Computed values

At the r²SCAN+rVV10 level, KCu2Se2 (I4/mmm) shows a mean atomic volume of 20.9 Å^3/atom. When KCu2Se2 (Fmmm) is measured, the volume is 21.91 Å³/atom (diffraction).
At the r2SCAN meta-GGA level, Ti3Mo3Si2 (R32) shows a mean atomic volume of 14.8 Å^3/atom.
At the HSE06 hybrid DFT level, GaNbO4 (gallium niobate) (C2/m) shows a mean atomic volume of 12.4 Å^3/atom. In experiments on GaNbO4 (C2), the volume is 12.59 Å³/atom (diffraction).
According to r²SCANh, the scandium tungsten oxide Sc2WO6 (P2/c) has a mean atomic volume of 10.8 Å^3/atom.
At the r²SCAN+rVV10 level, the lanthanum tin oxide La5Sn3O (I4/mcm) shows a mean atomic volume of 30.3 Å^3/atom.
According to r2SCAN meta-GGA, GaGe2Pt5Si2Ti5 (I-4m2) has a mean atomic volume of 17.3 Å^3/atom.
At the r2SCAN meta-GGA level, O12Si3W2 (Pbcn) shows a mean atomic volume of 13.8 Å^3/atom.
According to HSE06 hybrid DFT, chalcopyrite copper aluminum disulfide has a mean atomic volume of 18.7 Å^3/atom. When it is measured, the volume is 18.38 Å³/atom (diffraction).
According to r2SCAN meta-GGA, the hafnium tantalum carbide Hf3Ta7C6 (Pm) has a mean atomic volume of 13.7 Å^3/atom.
At the r²SCAN+rVV10 level, 15R-zinc sulfide (R3m) shows a mean atomic volume of 19.4 Å^3/atom. Measurements on it find a volume of 19.85 Å³/atom (15-layer polytype, diffraction).
At the r2SCAN meta-GGA level, Ca5N6Si2 (C2/m) shows a mean atomic volume of 14.1 Å^3/atom. In the lab, Ca5N6Si2 (C2/m) shows a volume of 14.34 Å³/atom (293 K, diffraction).
According to r2SCAN meta-GGA, Al4N8Si3 (P3m1) has a mean atomic volume of 10.4 Å^3/atom.
At the r2SCAN meta-GGA level, the magnesium cadmium vanadium oxide MgCd2V2O8 (P21/c) shows a mean atomic volume of 14.0 Å^3/atom.
At the r²SCAN+U+rVV10 level, F6MoO2Sn (Amm2) shows a mean atomic volume of 12.5 Å^3/atom.
According to r²SCAN+rVV10, TcI3 (technetium triiodide) (Pmmn) has a mean atomic volume of 34.1 Å^3/atom.
At the r²SCAN+U level, Mo2O7Si2 (P-31m) shows a mean atomic volume of 13.3 Å^3/atom.